{"compound": "GaV4GeN2", "space_group": "P-6m2", "method": "DFT-r2SCAN", "volume [Å³/atom]": 11.8}
{"compound": "intermetallic Y2RhGa3", "space_group": "P63/mmc", "method": "DFT-r2SCAN", "volume [Å³/atom]": 18.7}
{"compound": "Tl2MgUSe4 (thallium magnesium uranium selenide)", "space_group": "P2/m", "method": "r²SCAN+rVV10", "volume [Å³/atom]": 27.6}
{"compound": "Bi2MnIrO8 (bismuth manganese iridium oxide)", "space_group": "Cmmm", "method": "r²SCAN+U", "volume [Å³/atom]": 12.7}
{"compound": "Sn2AgTeSe2", "space_group": "Cmc21", "method": "r²SCAN+rVV10", "volume [Å³/atom]": 28.2}
{"compound": "SrMg2Ir2B (strontium magnesium iridium boride)", "space_group": "P4/mmm", "method": "DFT-r2SCAN", "volume [Å³/atom]": 18.6}
{"compound": "LaZrAsO", "space_group": "P4/nmm", "method": "DFT-r2SCAN", "volume [Å³/atom]": 21.2}
{"compound": "ZnAuF5 (zinc gold fluoride)", "space_group": "P-1", "method": "DFT-r2SCAN", "volume [Å³/atom]": 13.9}
{"compound": "cubic Yb4As3", "method": "DFT-r2SCAN", "volume [Å³/atom]": 24.0, "lab value": "Yb4As3 (R3c): volume 24.48 Å³/atom (diffraction)"}
{"compound": "RbK2NaCl4 (rubidium potassium sodium chloride)", "space_group": "Cmcm", "method": "r²SCAN+rVV10", "volume [Å³/atom]": 30.9}
{"compound": "intermetallic Hf3Co2Au3", "space_group": "P-62m", "method": "DFT-r2SCAN", "volume [Å³/atom]": 16.9}
{"compound": "Na2CoP2O7", "space_group": "P42/mnm", "method": "r²SCAN+U", "volume [Å³/atom]": 12.8}
{"compound": "RbPuO5P", "space_group": "C2/c", "method": "DFT-r2SCAN", "volume [Å³/atom]": 15.9}
{"compound": "Ti2Y2O5Te2", "space_group": "I4/mmm", "method": "r²SCAN+rVV10", "volume [Å³/atom]": 17.9}
{"compound": "intermetallic La2Pd3AgGa4", "space_group": "P-4m2", "method": "DFT-r2SCAN", "volume [Å³/atom]": 20.0}
{"compound": "CsRbSe (cesium rubidium selenide)", "space_group": "Pnma", "method": "r²SCAN+rVV10", "volume [Å³/atom]": 40.1}
{"compound": "NaSrFe2Cl8 (sodium strontium iron chloride)", "space_group": "C2/m", "method": "r²SCAN+U+rVV10", "volume [Å³/atom]": 27.3}
{"compound": "CsEuS2 (cesium europium sulfide)", "space_group": "P63/mmc", "method": "r²SCAN+rVV10", "volume [Å³/atom]": 30.2}
{"compound": "K6WAs4 (potassium tungsten arsenide)", "space_group": "P63mc", "method": "r²SCAN+rVV10", "volume [Å³/atom]": 33.1}
{"compound": "Rb3Tl2PaO6 (rubidium thallium protactinium oxide)", "space_group": "P-3m1", "method": "DFT-r2SCAN", "volume [Å³/atom]": 21.3}
{"compound": "intermetallic Mg3CuIn", "space_group": "C2/m", "method": "DFT-r2SCAN", "volume [Å³/atom]": 20.3}
{"compound": "CsTl2AcI6", "space_group": "R3", "method": "r²SCAN+rVV10", "volume [Å³/atom]": 51.1}
{"compound": "Pu3O8 (plutonium oxide)", "space_group": "Cmc21", "method": "r²SCAN+U", "volume [Å³/atom]": 15.3}
{"compound": "intermetallic Y3MgCo2", "space_group": "P4/mmm", "method": "DFT-r2SCAN", "volume [Å³/atom]": 22.5}